First-principles data

Calculations on the (101) face of Ce2 Mo1 N3 (space group Immm) with r²SCAN+rVV10 yield an E_vac − EF of 2.54 eV.
With DFT (r2SCAN), we obtain for the (110) face of Ca1 Rh2 Sb1 (space group Fm-3m) an E_vac − EF of 3.23 eV.
With DFT (r2SCAN), we obtain for the (100) face of Ni4 Sr1 Y1 (space group F-43m) an E_vac − EF of 2.92 eV.
With DFT (r2SCAN), we obtain for the (110) face of Pb (space group Fm-3m) an E_vac − EF of 3.62 eV. In the lab, Pb (Fm-3m) shows a work function of 4.25 eV.